C3H14N2O11S2U (P-1): theory against experiment

### Volume
| source | value | notes |
|---|---|---|
| r2SCAN+rVV10 | 8.96 Å³/atom | calculated |
| measured | 9.16 Å³/atom | 150 K, diffraction |